According to PBEsol, β-Ga2O3 [C2/m] (+2% biaxial strain in the (100) plane) has a longest distance from Ga to its first shell of neighbours of 2.116 Å and a strain normal to the (100) plane of -2.454 %. According to GFN1-xTB (tight binding), NiSi2 [Fm-3m] (-1% uniaxial strain along [110]) has a volume of 15.1 Å³ per atom. In experiments on unstrained NiSi2 (Fm-3m), the volume is 13.17 Å³/atom (diffraction). According to MACE-MPA-0 (machine-learned potential), WMoO4 [No. 65] (remark: doubtful: it relaxed to a cell whose proportions differ from the given one's by over 8%) has a bulk modulus of 205 GPa. According to PBEsol, Ta4CN [No. 157] (-1% (0001) biaxial strain) has a theoretical band gap of 0.00 eV. At the HSE06@PBE level, Mg2GeO4 (magnesium orthogermanate) [No. 164] (-1% (0001) biaxial strain) shows a theoretical band gap of 5.16 eV. Experiment gives Mg2GeO4 (spinel, Fd-3m) an optical gap of 5.1 eV (film, spectroscopic ellipsometry). According to MACE-MPA-0 (machine-learned potential), MnFePtAl [No. 216] has a shear modulus (Hill average) of 63.97 GPa, a Young's modulus (Hill average) of 171.7 GPa, an elastic constant C11 of 212.5 GPa, an elastic constant C12 of 166.0 GPa, an elastic constant C44 of 122.4 GPa and a Poisson's ratio (Hill average) of 0.342. According to EAM (force field), MoNi2Al [Fm-3m] has a volume of 13.8 Å³ per atom. At the rev-vdW-DF2 level, SnGe2Sb2Se6 [No. 160] shows a volume of 26.0 Å³ per atom. According to EAM (force field), NiCuAl3 [No. 156] (under 10 GPa) has a volume of 14.3 Å³ per atom. According to PET-OMAD-S (machine-learned potential), 2H-gallium(III) antimonide (-3% (10-10) biaxial strain) has an energy relative to the unstrained cell of 15.85 meV/atom and a mean in-plane stress, positive in tension of -3.062 GPa. At the MACE-MPA-0+D3(BJ) (machine-learned potential) level, CdZrO3 (cadmium zirconate) [No. 161] (+1% (10-10) biaxial strain) shows an energy relative to the unstrained cell of 1.807 meV/atom and a mean in-plane stress, positive in tension of 2.182 GPa. According to PBE+D3(BJ), PbSnO2 [No. 99] (+1% axial strain in the [001] direction) (remark: without LO-TO splitting) has a highest zone-center phonon of 430 cm⁻¹. At the GFN1-xTB (tight binding) level, W3MoS8 [No. 187] (under +2.25% shear between [1-100] and [0001]) shows an electron effective mass of 0.89 electron masses. According to PET-OMat-S (machine-learned potential), Ca2ZnO3 [Immm] (+3.6% biaxial strain in the (001) plane) has a volume of 13.5 Å³ per atom. At the optB88-vdW level, AsAlN2 [No. 156] (remark: doubtful: the cell is unstable against strain in DFT) shows an elastic constant C11 of 242.8 GPa, an elastic constant C12 of 109.4 GPa, an elastic constant C13 of 20.91 GPa, an elastic constant C33 of 52.01 GPa and an elastic constant C44 of -30.00 GPa. At the PET-OMat-S (machine-learned potential) level, Sc3BSn [Pm-3m] (+1% uniaxial strain along [111]) shows an energy relative to the unstrained cell of 0.922 meV/atom and a uniaxial stress, positive in tension of 1.471 GPa.